Simulation summary

Task: estimate the PBEsol result for Ga2O3 (gallium oxide) (space group Pna21, orthorhombic) (on the lattice of Al2O3) (remark: doubtful).
Answer: directional harmonic mean hole mass ⟨1/m_h*⟩⁻¹ 3.196 mₑ

Task: estimate the PBEsol result for a 2D slab of InSbS3.
Answer: mean 2D Young's modulus 61.80 N/m

Q: What does PBE give for TaGe (space group I41md, tetragonal)?
A: The mean density of states in a window of roughly ±0.2 eV centred on E_F is 0.856 states/eV per atom and the average Fermi velocity is 2.365 10⁵ m/s.

Task: estimate the PET-OMAD-S (machine-learned potential) result for ordered Mo0.5W0.5N (space group P3m1, trigonal) (+1% biaxial strain in the (10-10) plane).
Answer: volume 10 Å³ per atom

Q: What does PET-MAD-S 1.6 (machine-learned potential) give for ordered InTe0.5S0.5 (space group Ima2, orthorhombic) (+1.2% biaxial strain in the (001) plane)?
A: The E(ε) − E(0) is 1.112 meV atom⁻¹ and the ⟨σ_∥⟩ (tension positive) is 0.489 GPa.

Task: estimate the r2SCAN result for ScAlO3 (space group I4/mcm).
Answer: theoretical band gap E_g 3.2 eV

Task: estimate the MACE-MPA-0+D3(BJ) (machine-learned potential) result for AlBN2 (space group P-6m2, hexagonal) (at 2 GPa) (remark: without LO-TO splitting).
Answer: top zone-centre optical mode 1256 1/cm

Q: What does r²SCAN+D3(BJ) give for Ti2Sn2S5Se3 (space group Pm, monoclinic)?
A: The volume is 22 Å³ per atom.

Q: What does PBE give for Fe7Co4Ni3 (space group P4/mmm, tetragonal)?
A: The magnetic moment is 2.0 μB/atom.

Q: What does HSE06 give for a sheet of GeSe2 (+3.2% biaxial strain in its plane)?
A: The theoretical band gap E_g is 0.7 eV.

Task: estimate the LDA result for VFe3N (space group P4/mmm, tetragonal) (-1% biaxial strain in the (110) plane).
Answer: mean density of states in a window of roughly ±0.2 eV centred on E_F 1.027 states/eV per atom, spin polarization around the Fermi energy 12.79 % and maximum local spin moment 2.130 Bohr magnetons

Q: What does CHGNet 0.3.0+D3(BJ) (machine-learned potential) give for BaSrZr2O6 (space group P4/mmm, tetragonal) (P4/mmm order with 67% unlike pairs) (remark: doubtful: the cells may differ in a second way, such as a distortion that only some of them made, so their differences needn't come from the stated change)?
A: The volume is 15 Å³ per atom.

Q: What does HSE06@PBE give for SrCaHf2O6 (space group P4/mmm, tetragonal)?
A: The theoretical band gap E_g is 5.5 eV.

Q: What does PET-OMat-S (machine-learned potential) give for CdPb2Te3 (space group C2, monoclinic)?
A: The lowest q = 0 optical phonon frequency ν_opt (minus sign if imaginary) is 29.54 1/cm.

Task: estimate the PBE+SOC result for InGa2N2As (space group P3m1, trigonal) (-2% biaxial strain in the (11-20) plane).
Answer: mean density of states in a window of roughly ±0.2 eV centred on E_F 0.102 states/eV per atom

Q: What does HSE06@PBE give for WMoSe4 (space group P-6m2) (+2% biaxial strain in the (0001) plane, other dimensions held) (remark: doubtful: the k-points may have missed a band edge, or a crossing of bands)?
A: The theoretical direct gap E_g,dir is 1.722 eV.
Experimentally, unstrained WMoSe4 (alloy, P63/mmc) has a smallest direct gap of 1.56 eV (optical absorption at room temperature).

Task: estimate the LDA result for GaBPAs (space group P3m1, trigonal) (-1.6% biaxial strain in the (0001) plane).
Answer: mean density of states in a window of roughly ±0.2 eV centred on E_F 0.162 states/eV per atom, average Fermi velocity 4.144 10⁵ m/s, E(ε) − E(0) 6.176 meV atom⁻¹ and ⟨σ_∥⟩ (tension positive) -3.512 GPa

Task: estimate the r2SCAN result for FeAsS (iron arsenic sulfide) (space group P21/c, monoclinic).
Answer: volume 14 Å³ per atom
As measured, it has a volume of 14.62 Å³/atom (diffraction).

Task: estimate the optB88-vdW result for HfZrTa3NbC6 (space group Cm, monoclinic) (+2.25% uniaxial strain along [001], other dimensions held).
Answer: mean density of states in a window of roughly ±0.4 eV centred on E_F 0.308 states/eV per atom

Task: estimate the PBEsol result for CoAl (cobalt aluminide) (space group R-3m, rhombohedral) (+0.75% uniaxial strain along [11-20]).
Answer: volume 12 Å³ per atom

Q: What does MS2 give for B1 lead selenide?
A: The bulk modulus B_0 is 54 GPa.
When PbSe (Fm-3m) is measured, the bulk modulus is 54 GPa (cubic, from single-crystal elastic constants).

Q: What does LDA give for YScAlN3 (space group Imm2, orthorhombic) (+2.4% uniaxial strain along [001])?
A: The theoretical direct gap E_g,dir is 0.910 eV.

Task: estimate the HSE06@PBE result for ordered W0.75Mo0.25Te2 (space group P-6m2, hexagonal) (+2.4% uniaxial strain along [11-20]).
Answer: theoretical band gap E_g 1.1 eV

Task: estimate the PET-OMat-S (machine-learned potential) result for LiZrS2 (space group R3m, rhombohedral).
Answer: formation energy per atom -1.5 eV/atom